Computed values

r2SCAN run on Ba₂HfNbO₆ (I4/mmm), substitutional selenium impurity at the oxygen site (Se_O), 1 out of 18 (remark: doubtful: two programs disagree under PBEsol) finished: substitution energy = 5.64 eV
HSE06 run on Ag₂SiSe₃ (P2₁/c) finished: unit-cell parameter a = 6.945 Å, b-axis lattice constant = 7.006 Å, unit-cell parameter c = 13.96 Å, density ρ = 5.332 g/cm³, average distance from each atom to its closest neighbor = 2.402 Å, lattice angle β of the conventional cell = 118.2 degrees
HSE06 run on ZrAg₂In (P4mm) finished: density of states N(E) averaged over approximately EF ± 0.4 eV = 0.474 states/eV per atom
r2SCAN+rVV10 run on TiMnO4 (Cccm), neutral Mn vacancy, 36-atom cell, from the pure elements (remark: doubtful: it includes the strain energy of another functional's geometry) finished: ΔEf = 9.51 eV
BEEF-vdW run on TiPtAl (P6₃/mmc), substitutional cadmium impurity at the aluminum site (Cd_Al), 1 out of 12 finished: density of states N(E) averaged over approximately EF ± 0.4 eV = 0.733 states/eV per atom
TM run on Pb₃Sn₂SeTe₄(100) surface (Imm2), film thickness 8.9 Å finished: theoretical energy band gap = 0.57 eV
HSE06 run on ordered In₀.₅Ga₀.₅As(010) surface (Pmc2₁), film thickness 14.4 Å finished: CBM depth below vacuum = 3.99 eV
HSE12s run on IrB₂ (Pmmn) finished: theoretical energy band gap = 0.00 eV
r2SCAN run on Pt₆Ni₂Al(001) surface (C2/m), film thickness 7.7 Å finished: average distance from each atom to its closest neighbor = 2.547 Å, height difference between the highest and lowest nuclei in the film = 6.462 Å, closest atom–atom distance = 2.538 Å
r2SCAN+D4 run on SbSeI (P2₁/c), substitutional tellurium impurity at the iodine site (Te_I), 1 out of 12 (remark: doubtful: it includes the strain energy of another functional's geometry) finished: substitution energy = 1.63 eV
HSE06 run on Zr₅AlSb₃ (P6₃/mcm), neutral zirconium-on-aluminum antisite (Zr_Al), 36 atoms/cell finished: density of states N(E) averaged over approximately EF ± 0.4 eV = 0.436 states/eV per atom
r2SCAN+D3(BJ) run on Hf₂Zr₂NbS₁₀ (P3m1), neutral sulfur vacancy defect (Vac_S) (site 8 of 10), 45 atoms/cell finished: density of states N(E) averaged over approximately EF ± 0.4 eV = 0.364 states/eV per atom
HSE06 run on V4MoCr3 (Pmmm), neutral Cr vacancy (14-fold site), 32-atom cell, from the pure elements (remark: doubtful: it includes the strain energy of another functional's geometry) finished: ΔEf = 2.20 eV
r2SCAN run on RuO2 (C2/m) finished: mean atomic volume = 11.1 Å³/atom; vs experiment: RuO2 (P42/mnm): volume = 10.46 Å³/atom (diffraction)
revTPSS run on Si(110) surface (P2₁/m), hydrogen-terminated film, 9.7 Å thick finished: ionization potential (IP) = 4.81 eV
PBEsol run on Li2CN2 (I4/mmm), (100) surface, 3.7 Å film finished: ionization potential (IP) = 4.97 eV